compound	symmetry	system	method	remark	result	measured
CoCuAl2	P3m1	-	MACE-MPA-0 (machine-learned potential)	-	cell volume per atom 13.4 A^3/atom	-
tetragonal Ni2Au3Al3	P4mm	-	MACE-MPA-0 (machine-learned potential)	without LO-TO splitting	highest-frequency Γ mode without LO–TO splitting 328 cm-1	-
YVCoAu	Amm2	-	WC	-	electronic density of states near the Fermi level (within about 0.2 eV) 0.710 states/eV per atom; avg. Fermi velocity vF 2.306 10⁵ m/s	-
monoclinic Ta2NbSbO10	Pm	uniaxial strain ε = +1% along [100]	PET-OMAD-S (machine-learned potential)	-	cell volume per atom 13.9 A^3/atom	-
half-Heusler TaFeSb	F-43m	-	GLLB-SC	-	harmonic mean of the directional hole effective masses 0.909 m_0	-
BiRuTi2O6	R3	-	DFT-PBEsol	doubtful: it includes the strain energy of another functional's geometry	ΔHf -1.96 eV per atom	-
Si4GeSn3	Cm	-	DFT-r2SCAN	-	cell volume per atom 25.6 A^3/atom	-
IrNi2Cu2	R-3m	-	WC	doubtful: it includes the strain energy of another functional's geometry	ΔHf 0.05 eV per atom	-
Zn3NiBr8	-	freestanding sheet	DFT (LDA)	-	max. atomic spin moment ms 1.357 μ_B	-
monoclinic AlNbO4	P2_1/c	-	DFT-PBE	-	harmonic mean of the directional hole effective masses 1.598 m_0	-
monoclinic MoSeS	C2/m	-	PBE+D3(BJ)	-	min. Mo–1NN distance 2.394 Å; longest Mo bond length in the first coordination shell 2.532 Å	-
monoclinic ordered TiS0.25Se1.75	Pm	-	PBE+D3(BJ)	-	ΔHf -1.03 eV per atom	-
MgCu2-type SrAl2	-	-	MACE-MPA-0 (machine-learned potential)	-	speed of sound (longitudinal, polycrystalline) 5.305 km/s; vt (polycrystal) 3.248 km/s; Debye temperature (elastic) 372.2 K	-
B1 CdS	-	-	SevenNet-0 (machine-learned potential)	doubtful: it includes the strain energy of another functional's geometry	ΔHf -0.50 eV per atom	CdS (P63mc): formation enthalpy = -161.9 kJ/mol (single crystal, 298 K)
Ti3Ag	Pm-3m	-	SCAN	-	calculated bandgap 0.00 eV	-
TiMo3N4	C2/m	-	DFT-PBEsol	-	cell volume per atom 9.7 A^3/atom	-
orthorhombic WMo2Si6	C222	-1% biaxial strain parallel to (010)	DFT-PBEsol	-	cell volume per atom 13.1 A^3/atom	-
triclinic BiSbAs2O10	P-1	-2% biaxial strain parallel to (100)	DFT-PBE	-	average electron effective mass 0.62 m_0	-
α-Ge3N4	-	-1.6% biaxial strain parallel to (0001)	revPBE	-	calculated direct band gap 2.675 eV	-
rhombohedral AlF3	-	at 4 GPa	WC	-	average electron effective mass 0.56 m_0	-
delafossite CuAlO2	R-3m	-0.8% biaxial strain in the (0001) plane	PET-OMat-S (machine-learned potential)	-	cell volume per atom 10.1 A^3/atom	unstrained CuAlO2 (R-3m): volume = 10.04 Å³/atom (diffraction)
orthorhombic Ba2SrTi3O9	Cmmm	-	DFT-PBE	-	ΔHf -3.13 eV per atom	-
γ-TiAl	P4/mmm	cell parameters taken from TiGa	DFT-r2SCAN	-	calculated bandgap 0.00 eV	unstrained TiAl (phase not stated): band gap = 0 eV (metallic, no gap)
orthorhombic MoP	Pnma	-	PET-MAD-S 1.6 (machine-learned potential)	-	ΔHf -0.61 eV per atom	-